Computed values

Compound & Symmetry & Case & Theory & Remark & Result & measured \\
\hline
ZrGeO4 & Cmmm & P = 3 GPa & HSE06@PBE & - & calculated band-gap energy 3.30 eV & - \\
nevskite (BiSe) & P-3m1 & - & PET-MAD-S 1.6+D3(BJ) (machine-learned potential) & - & volume per atom 30.1 Å3/atom & BiSe (Fm-3m): volume 26.87 Å³/atom (diffraction) \\
orthorhombic Ca3NAs & - & biaxial ε∥ = +1%, (010) plane & PBE0@PBE & - & calculated band-gap energy 2.59 eV & - \\
Bi2O2Se & I4/mmm & P = 1.5 GPa & LDA & - & hole eff. mass (directional harmonic avg.) 0.474 mₑ & Bi2O2Se (I4/mmm) at ambient pressure: hole mass 0.3 m_e (single crystal, transverse, ARPES) \\
Lu6AuIn & Pm-3 & - & PBE & - & formation energy per atom -0.20 eV atom⁻¹ & - \\
Co2Ni3Si10 & Immm & +1.6% uniaxial deformation along [010] & optB88-vdW & - & calculated band-gap energy 0.00 eV & - \\
GaBi5 & P-62m & - & PBEsol & - & formation energy per atom 0.10 eV atom⁻¹ & - \\
Nb2ZrMoO8 & Pmm2 & +3% uniaxial strain along [010], other dimensions held & PBEsol & doubtful & total energy per atom referenced to zero strain 10.49 meV atom⁻¹ & - \\
Ti2PdZn & P4/mmm & biaxial ε∥ = -2%, (001) plane & r2SCAN & - & volume per atom 15.3 Å3/atom & - \\
InBr & - & nanosheet & LDA & - & IP 5.06 eV & - \\
NiCu2Sn & P-6m2 & - & rSCAN & - & calculated band-gap energy 0.00 eV & - \\
Na3BrI2 & P4/mmm & - & LDA & - & formation energy per atom -1.52 eV atom⁻¹ & - \\
sulvanite-type Cu3TaS4 & P-43m & - & r²SCAN+rVV10 & - & incompressibility 46 GPa & - \\
In3Ga3AlAs7 & R3m & - & PET-MAD-S 1.6+D3(BJ) (machine-learned potential) & - & C44 29.29 GPa; ν_VRH 0.276; Vickers hardness predicted by an empirical model 4.910 GPa; vL (polycrystal) 4.463 km s⁻¹; polycrystalline shear wave velocity 2.483 km s⁻¹; elastic-constant Debye temperature TD 282.1 K & - \\
Cs & Im-3m & -2.4% [001] uniaxial strain, lateral dimensions fixed & optB88-vdW & - & density of electronic states g(E) within roughly 0.2 eV on either side of the Fermi level 1.304 states/eV per atom; average band velocity magnitude at EF 5.413 10⁵ m/s & - \\
NbSi5C6 & P3m1 & - & LDA & - & density of electronic states g(E) within roughly 0.4 eV on either side of the Fermi level 0.173 states/eV per atom & - \\
BaSrTi2O6 & P4/mmm & P = 3 GPa & PBE & - & volume per atom 12.5 Å3/atom & - \\
MnBi2Te4 & - & nanosheet & rSCAN & - & calculated band-gap energy 1.02 eV & - \\
Cd2SSe & P3m1 & - & PBE & - & volume per atom 28.1 Å3/atom & - \\
ordered SbTe0.5Se0.5 & P3m1 & - & rev-vdW-DF2 & - & ρ 6.233 g/cm3; average distance from each atom to its closest neighbor 2.956 Å; lattice parameter a 4.228 Å; c-axis lattice parameter 23.24 Å; mean radius of the first coordination shell around the antimony site 3.031 Å & - \\
TiSi2C3 & I-4m2 & - & PET-OMat-S (machine-learned potential) & - & formation energy per atom -0.12 eV atom⁻¹ & - \\
FeNiSi4 & P4/mmm & - & PBEsol & - & lowest optical-branch frequency at the BZ center (negative for an imaginary mode) 179.2 cm^-1 & - \\
CoPd & P-6m2 & - & PBE & - & ħω_p,c 5.867 eV; (ρλ)_avg over directions 7.212 10⁻¹⁶ Ω m²; ρλ perpendicular to the c-axis 6.836 10⁻¹⁶ Ω m²; (ρλ)_c 8.104 10⁻¹⁶ Ω m² & - \\
BaSrNI & R3m & - & SevenNet-l3i5 (machine-learned potential) & - & formation energy per atom -1.12 eV atom⁻¹ & - \\